Computed values

Pd8Al (space group I4/mmm, #139), (001) surface plane, 7.7-Å-thick slab | SG4 | E_vac − E_F 4.89 eV
CaRh2GaGe (space group P4/nmm) | PET-OMAD-S (machine-learned potential) | G_Hill 32.92 GPa | aggregate Young's modulus Y (VRH) 90.50 GPa | C11 158.3 GPa | C12 84.22 GPa | C13 110.2 GPa | C33 163.9 GPa
Ga2AlB2P5 (space group Cm, #8), (010) surface plane, 7.1-Å-thick slab | r2SCAN | VBM depth below vacuum 5.63 eV
W2SnS4Se2, point defect Cl_Se (next to 1 Sn and 2 W) in a sheet, with 25% chlorine | r2SCAN | thickness t measured between outermost atomic centres 3.476 Å | areal strain based on area per atom 2.381 %
PbCd2ZnSe4 (space group Cm, #8), (010) surface plane, 10.6-Å-thick slab | HSE06 | calculated bandgap energy 1.83 eV
AuI (aurous iodide) (space group C2/m, #12), free-standing 2D crystal, thickness 1 layer | rVV10 | m_h* (harmonic average over directions) 0.408 mₑ
Y5Bi4Se (space group I4/m, #87), (110) surface plane, 20.6-Å-thick slab | r2SCAN | N(E) within ~0.2 eV of E_F 0.279 states/eV per atom
Pt3Cu2In (space group C2/m, #12), point defect Pd_Pt (next to 6 Cu, 2 In and 4 Pt), 1 out of 18 | HSE12s | N(E) within ~0.4 eV of E_F 0.250 states/eV per atom
CoPt2Ni4 (space group R3m, #160), (11-20) surface plane, 3.9-Å-thick slab | r2SCAN+rVV10 | E_vac − E_F 4.72 eV
SrCrO4 (space group I41/a), (001) surface, 12.3 Å film | PBEsol | calculated bandgap energy 2.35 eV; vs expt.: SrCrO4 (P21/c): optical gap = 2.45 eV (taken as an indirect gap, at an unstated temperature, by optical absorption, on a single crystal)
ScBi2AlO6 (space group P21/c, #14), (010) surface plane, 11.2-Å-thick slab | HISS | VBM depth below vacuum 6.47 eV
Ca3MgNb2N6 (space group P1, #1) | r2SCAN | m_h* (harmonic average over directions) 0.723 mₑ | G_Hill 44.56 GPa | aggregate Young's modulus Y (VRH) 115.9 GPa | E_mix (ref. Ca2NbN3 and Mg2NbN3, both C2/c) 27.82 meV per atom | Poisson's ratio (Voigt–Reuss–Hill average) 0.301 | aggregate compressional wave velocity V_P 6.370 km s⁻¹